DFT (PBEsol) gives RuAl<sub>2</sub> [I4/mmm] (remark: doubtful: it relaxed to a cell whose proportions differ from the given one's by over 8%) a V/N of 13.7 Å^3/atom. MACE-MPA-0 (machine-learned potential) predicts that ordered Ge<sub>0.5</sub>Si<sub>0.5</sub>C [P-4m2] ((001) in-plane biaxial strain of +2%) has a V/N of 11.7 Å^3/atom. HSE06 hybrid DFT predicts that ordered Zr<sub>0.5</sub>Ti<sub>0.5</sub>GeTe [P4mm] has a V/N of 20.2 Å^3/atom. EAM (force field) predicts that CuAl5 [P-3m1] has a V/N of 15.9 Å^3/atom. optB88-vdW predicts that Zn<sub>4</sub>OTe<sub>3</sub> [P-43m] has a V/N of 24.5 Å^3/atom. DFT-LDA predicts that Ti<sub>2</sub>PtAl<sub>3</sub> [Cmmm] has a V/N of 14.8 Å^3/atom. HSE06 hybrid DFT predicts that Al<sub>4</sub>PN<sub>2</sub>Sb [Pm] has a V/N of 15.6 Å^3/atom. r2SCAN meta-GGA gives Sc<sub>2</sub>InN<sub>3</sub> [Immm] (under an applied pressure of 5 GPa) a V/N of 11.6 Å^3/atom. DFT (PBEsol) predicts that ordered Zn<sub>2</sub>Sn<sub>0.5</sub>Si<sub>0.5</sub>O<sub>4</sub> [I-4] has a V/N of 12.3 Å^3/atom. MS1 predicts that Al<sub>3</sub>B<sub>2</sub>P<sub>5</sub> [Imm2] has a V/N of 16.7 Å^3/atom. rev-vdW-DF2 predicts that FeSi-type PtAl has a V/N of 14.7 Å^3/atom. SevenNet-0 (machine-learned potential) predicts that ordered Hf<sub>0.75</sub>Ti<sub>0.25</sub>O<sub>2</sub> [C2/m] has a V/N of 12.2 Å^3/atom. vdW-DF3-opt2 gives GaAl5 [P-3m1] a V/N of 16.7 Å^3/atom. HSE06 hybrid DFT predicts that YInOSe<sub>2</sub> [P4/nmm] has a V/N of 21.2 Å^3/atom. revM06 predicts that cubic Na<sub>3</sub>Sb (ε_[001] = +1%, uniaxial) has a V/N of 25.4 Å^3/atom. Experiment gives unstrained Na3Sb (P63/mmc) a volume of 29.48 Å³/atom (diffraction). optB86b-vdW predicts that NbPdGa [P6<sub>3</sub>/mmc] has a V/N of 15.6 Å^3/atom. WC gives CaFeBiHfO<sub>6</sub> [R3] (remark: not the ground state) a V/N of 13.2 Å^3/atom. SevenNet-l3i5 (machine-learned potential) predicts that LaPtGa2Al [Imm2] has a V/N of 20.4 Å^3/atom. r2SCAN meta-GGA predicts that InGaPSb [P2221] has a V/N of 27.2 Å^3/atom. DFT (PBEsol) predicts that MgZn5S4Te2 [Cm] has a V/N of 22.5 Å^3/atom. r2SCAN meta-GGA predicts that MoPt [Pmma] has a V/N of 15.1 Å^3/atom. DFT (PBEsol) gives CaMg<sub>6</sub>In<sub>2</sub> [P4/mmm] a V/N of 24.6 Å^3/atom. LAK predicts that ordered Ge<sub>0.75</sub>Si<sub>0.25</sub>O<sub>2</sub> [Cmmm] has a V/N of 9.1 Å^3/atom. r2SCAN+D3(BJ) predicts that MgTe [R-3m] (-0.5% biaxial strain in the (0001) plane) has a V/N of 32.6 Å^3/atom. In the lab, unstrained MgTe (P63mc) shows a volume of 33.00 Å³/atom (diffraction).